DFT results

Task: estimate the r²SCAN result for Zn3V2O8 (P-1).
Answer: V/N 12.3 Å³ per atom

Q: What does r²SCAN+U give for Ti3O4 (P-1)?
A: The V/N is 11.1 Å³ per atom.

Task: estimate the r²SCAN result for Mo8Pd4CN5 (P-6m2).
Answer: V/N 11.8 Å³ per atom

Q: What does r²SCAN+rVV10 give for LiCdGaS3 (Cc)?
A: The V/N is 21.4 Å³ per atom.

Task: estimate the r²SCAN result for Ag4TiSnS6 (P3).
Answer: V/N 20.7 Å³ per atom

Task: estimate the HSE06 result for tetragonal WO3 (P4/nmm).
Answer: V/N 13.9 Å³ per atom
Experimentally, WO3 (P4/nmm) has a volume of 13.83 Å³/atom (diffraction).

Q: What does r²SCAN give for NaTh2S3 (P-3m1)?
A: The V/N is 23.8 Å³ per atom.

Q: What does r²SCAN+rVV10 give for GeS (Pm)?
A: The V/N is 20.9 Å³ per atom.
Experiment gives GeS (Pnma) a volume of 20.48 Å³/atom (diffraction).

Q: What does r²SCAN give for Li4CaGd2Al2N6 (C2/m)?
A: The V/N is 11.7 Å³ per atom.

Task: estimate the r²SCAN result for Ag2Hg2SiS5 (C2).
Answer: V/N 23.2 Å³ per atom

Task: estimate the r²SCANh result for Li12AuZr4Nb3Te8O48 (P1).
Answer: V/N 10.9 Å³ per atom

Q: What does r²SCAN+rVV10 give for Sr9C28O6 (P312)?
A: The V/N is 12.0 Å³ per atom.

Task: estimate the r²SCAN result for HgSc2Se4 (Fd-3m).
Answer: V/N 25.8 Å³ per atom

Q: What does r²SCAN give for weberite Ca2Sb2O7?
A: The V/N is 12.7 Å³ per atom.
In the lab, Ca2Sb2O7 (Fd-3m) shows a volume of 12.27 Å³/atom (diffraction).

Q: What does r²SCAN+rVV10 give for Pt3Rh4Se13 (P1)?
A: The V/N is 20.1 Å³ per atom.

Q: What does r²SCAN+rVV10 give for AlSCl7 (Pc)?
A: The V/N is 27.1 Å³ per atom.